{"formula": "LiBaP", "sg": "P63/mmc", "xc": "SOGGA11-X", "computed band gap [eV]": 3.2}
{"formula": "Hf4AgGaN2", "sg": "P-6m2", "xc": "HSE06", "computed band gap [eV]": 0.0}
{"formula": "wurtzite-derived Mg2PN3", "xc": "r2SCAN+SOC", "computed band gap [eV]": 4.3, "lab value": "optical gap = 5.0 eV (at an unstated temperature, by diffuse reflectance spectroscopy)"}
{"formula": "CoAl7", "sg": "Fm-3m", "case": "same cell size and shape as CoPd7", "xc": "SOGGA", "computed band gap [eV]": 0.0}
{"formula": "WMo2Pt", "sg": "P42/mmc", "xc": "LDA", "computed band gap [eV]": 0.0}
{"formula": "NiAlF6", "sg": "C2/m", "xc": "r2SCAN", "computed band gap [eV]": 0.9}
{"formula": "L10 NiFe", "sg": "P4/mmm", "case": "+1.5% biaxial strain parallel to (110)", "xc": "LAK", "computed band gap [eV]": 0.0}
{"formula": "CuGeF6", "sg": "P-1", "case": "-1.5% biaxial strain in the (001) plane, other dimensions held", "xc": "evGW@r2SCAN", "computed band gap [eV]": 9.4}
{"formula": "Ba2Y2O5", "sg": "C2/m", "xc": "HSE06", "computed band gap [eV]": 4.4}
{"formula": "Sc3In3GaN7", "sg": "R3m", "xc": "r2SCAN", "computed band gap [eV]": 1.0}
{"formula": "Ag2ZnIn", "sg": "R3m", "xc": "HSE06", "computed band gap [eV]": 0.0}
{"formula": "Sn3Si4C3", "sg": "R3m", "xc": "HSE06", "computed band gap [eV]": 0.0}